First-principles data

r2SCAN predicts that ZrTiAs2 (P63mc) has a cell volume per atom of 18.9 A^3/atom. HSE06 gives double perovskite La2MgTiO6 a cell volume per atom of 12.2 A^3/atom. In the lab, it shows a volume of 12.10 Å³/atom (diffraction). r2SCAN predicts that TlBiTe2 (R-3m) has a cell volume per atom of 35.7 A^3/atom. r2SCAN gives Fe5Al4Si (P4/mmm) a cell volume per atom of 12.0 A^3/atom. r2SCAN+rVV10 gives Hf5Sn4 (P63/mcm) a cell volume per atom of 21.3 A^3/atom. rev-vdW-DF2 gives InSe3 (P1) a cell volume per atom of 28.8 A^3/atom. r2SCAN predicts that SrAu5Zn (I-4m2) has a cell volume per atom of 19.6 A^3/atom. r2SCANh predicts that MgZrO3 (R-3) has a cell volume per atom of 11.5 A^3/atom. r2SCAN predicts that Sr4Zn3Si5 (P63/mmc) has a cell volume per atom of 23.5 A^3/atom. r2SCANh gives LiBeAs (P4/nmm) a cell volume per atom of 14.4 A^3/atom. Experiment gives LiBeAs (P4/nmm) a volume of 14.57 Å³/atom (diffraction). r2SCAN gives Sc2Zn (Pnma) a cell volume per atom of 20.4 A^3/atom. r2SCAN predicts that ScInTe3 (R3m) has a cell volume per atom of 34.1 A^3/atom. HSE06 gives Sr2Hf3O8 (P-1) a cell volume per atom of 13.7 A^3/atom. r2SCAN predicts that Gd2Ni2O5 (P4/mmm) has a cell volume per atom of 11.2 A^3/atom. HSEsol predicts that In4SnSe8 (R3m) has a cell volume per atom of 26.4 A^3/atom. HSE06 gives AsTeSe2 (P1) a cell volume per atom of 44.0 A^3/atom.